First-principles data

Calculations on Sr$_{2}$CdO$_{3}$ (space group I4/mmm) (at 8 GPa) with EV93 yield a calculated band gap E$_{g}$ of 2.19 eV.
With SevenNet-l3i5 (machine-learned potential), we obtain for SrZrPb$_{2}$O$_{7}$ (space group C2) a mean atomic volume of 14.7 Å^3/atom.
With HSE06, we obtain for LaRh$_{2}$B$_{2}$O (space group I4/mmm) (applied [110]–[001] shear of +4.5%) (remark: without LO-TO splitting) an ω$_{max}$(Γ) of 637 cm⁻¹.
Calculations on NaLi3Te2 (space group P-4m2) with PBEsol+D3 (remark: without LO-TO splitting) yield an ω$_{max}$(Γ) of 371 cm⁻¹.
Calculations on Ca6SnO8 (space group Fm-3m) with r2SCAN yield a heat of formation of -2.98 eV/atom.
With LDA, we obtain for Ti$_{2}$N (space group P$\bar{3}$m1) an average DOS within approximately ±0.2 eV of the Fermi level of 1.101 states/eV per atom and a mean carrier speed at the Fermi energy of 2.044 10⁵ m/s.
Calculations on ScZrAl (space group I4mm) with AM05 yield a mean atomic volume of 20.4 Å^3/atom.
Calculations on KMg4SbBi2 (space group P4/mmm) (+1.6% uniaxial strain along [001]) with PET-OMAD-S (machine-learned potential) (remark: without LO-TO splitting) yield an ω$_{max}$(Γ) of 257 cm⁻¹.
With PBEsol, we obtain for AuZn2 (space group C2/m) an average DOS within approximately ±0.4 eV of the Fermi level of 0.244 states/eV per atom and a largest normal-mode wavenumber at the simulation cell's Brillouin-zone center of 202.0 cm⁻¹.
With HSE06, we obtain for ordered AlZr$_{0.5}$Ti$_{0.5}$ (space group P4mm) (remark: without LO-TO splitting) an ω$_{max}$(Γ) of 318 cm⁻¹.
With PBEsol, we obtain for O3-type NaFeO$_{2}$ (remark: not the ground state) a net magnetization of 1.18 μB/atom. As measured, it has a saturation moment per atom of 1.25 μB (in a saturating field, pulsed-field magnetization to 25 T).
With SCAN, we obtain for ordered Ga$_{2.5}$Al$_{0.5}$N$_{2}$Sb (space group P3m1) (remark: doubtful) an average DOS within approximately ±0.4 eV of the Fermi level of 0.215 states/eV per atom.
Calculations on KHBr$_{2}$ (space group R$\bar{3}$m) (in the KHCl$_{2}$ lattice) with SevenNet-0 (machine-learned potential) (remark: without LO-TO splitting) yield an ω$_{max}$(Γ) of 1179 cm⁻¹.
Calculations on TiRhCuAl (space group F$\bar{4}$3m) with PBEsol yield a heat of formation of -0.63 eV/atom.
With r2SCAN, we obtain for Nb$_{7}$MoC$_{4}$ (space group P3m1) a mean atomic volume of 13.9 Å^3/atom.
Calculations on Ti$_{3}$RuAl$_{3}$Sn$_{2}$ (space group P$\bar{6}$2m) with PBEsol yield a bulk modulus B of 108 GPa.